Calculated properties

formula; symmetry; case; theory; result; expt.
PbSnSeTe; R3m; Cl substituting for Se, 25% Cl; PBEsol; theoretical gap between filled and empty levels 0.000 eV; -
tetragonal barium iron arsenide; -; -; CHGNet 0.3.0 (machine-learned potential); volume 20.1 Å³ per atom; volume = 20.43 Å³/atom (293 K, diffraction)
Mg₂FeNiF₈; Immm, no. 71; -; mBJ; magnetic moment 0.50 μB per atom; -
molybdenum mononitride; P6₃/mmc, no. 194; -; PBEsol; volume 9.8 Å³ per atom; MoN (P63mc): volume = 10.01 Å³/atom (diffraction)